Simulation summary

| Crystal | Symmetry | System | experimental value | Method | Calculated smallest direct gap [eV] |
|---|---|---|---|---|---|
| tetragonal SrPdTe | I41md, no. 109 | - | - | SCAN+rVV10 | 0.502 |
| HfTi2SiO8 | Imm2 | (100) surface, 9.6 Å film | - | HSE06 | 2.828 |
| orthorhombic LaCuO3 | Pbcm, no. 57 | (010) slab, film 19.0 angstroms in thickness | - | PBEsol | 0.812 |
| orthorhombic ordered Ge0.5Si0.5O2 | Cmmm, no. 65 | (010) slab, film 12.3 angstroms in thickness | - | LDA | 2.534 |
| hexagonal SnZnTe2 | P63mc, no. 186 | 2D sheet, 2-layer | - | GW (G0W0@r²SCAN) | 1.478 |
| orthorhombic lithium indium disulfide | Pna21, no. 33 | - | band gap = 3.72 eV (orthorhombic wurtzite-type (beta-NaFeO2 type), single crystal, 80 K, optical absorption edge) | HSE06 | 3.344 |
| Ba2TlPCl2 | P-6m2 | - | - | PBE0@PBE | 2.039 |
| hexagonal CsSnSb | P63mc, no. 186 | (11-20) slab, film 9.0 angstroms in thickness | - | HSE06 | 0.972 |